Compound & Space group & Functional & Remark & ΔH$_f$ [eV per atom] & lab value \\
\hline
CdPbS$_2$ & P4/mmm & GGA-PBE & - & -0.16 & - \\
Sr$_3$LaSi$_8$ & R32 & GGA-PBE & - & -0.38 & - \\
zinc-blende MgSe & F$\bar{4}$3m & MACE-MPA-0 (machine-learned potential) & - & -1.26 & MgSe (Fm-3m): formation enthalpy -293 kJ/mol (powder, tabulated experimental enthalpy) \\
LaAl$_2$Ga$_2$ & P$\bar{3}$m1 & SevenNet-l3i5 (machine-learned potential) & - & -0.38 & - \\
ScGaAl$_2$O$_6$ & R3 & MACE-MPA-0 (machine-learned potential) & - & -2.97 & - \\
Ag$_5$PBr$_2$ & R$\bar{3}$m & GGA-PBEsol & - & -0.03 & - \\
Sn$_5$SiC$_6$ & P31m & GGA-PBEsol & - & 0.60 & - \\
WTiRu$_2$O$_8$ & P2/m & r²SCAN & - & -1.92 & - \\
GeSnSSe & P4/mmm & GGA-PBE & - & -0.28 & - \\
GeSn2N4 & Pm & GGA-PBE & doubtful: it includes the strain energy of another functional's geometry & 0.27 & - \\
ZrVH$_4$ & R$\bar{3}$m & MACE-MPA-0 (machine-learned potential) & - & -0.38 & - \\
Co$_2$NiSn$_6$ & P$\bar{3}$m1 & GGA-PBE & - & -0.11 & - \\
AlPS$_4$ & I$\bar{4}$ & GGA-PBEsol & - & -0.58 & - \\
ordered Ge$_{0.5}$Si$_{0.5}$O$_2$ & I$\bar{4}$ & MACE-MPA-0+D3(BJ) (machine-learned potential) & - & -2.39 & - \\
SbNbCl$_8$ & C2/m & r²SCAN & doubtful: it includes the strain energy of another functional's geometry & -1.09 & - \\
TaSbO$_5$ & Pm & r²SCAN & doubtful: it includes the strain energy of another functional's geometry & -2.25 & - \\
WVSe3Te & P3m1 & rev-vdW-DF2 & - & -0.50 & - \\
CoSi$_2$ & I4/mmm & r²SCAN & doubtful: it includes the strain energy of another functional's geometry & 0.01 & CoSi2 (Fm-3m): formation enthalpy -0.356 eV/atom (298 K) \\
HfZrSi$_3$Ge & Cm & revTPSS & doubtful: it includes the strain energy of another functional's geometry & -0.72 & - \\
Ca$_7$Ni$_4$Sn$_{13}$ & P4/m & GGA-PBE & - & -0.50 & - \\
TaTiS$_2$Se$_2$ & P3m1 & PET-OMat-S (machine-learned potential) & doubtful: it includes the strain energy of another functional's geometry & -0.99 & - \\
GaAlAsSb & P3m1 & LDA & - & -0.19 & - \\
Al2AsSb & R3m & GGA-PBE & - & -0.31 & - \\
ordered Sn$_{1.5}$Ge$_{1.5}$N$_4$ & Pm & BLYP & doubtful: it includes the strain energy of another functional's geometry & 0.33 & - \\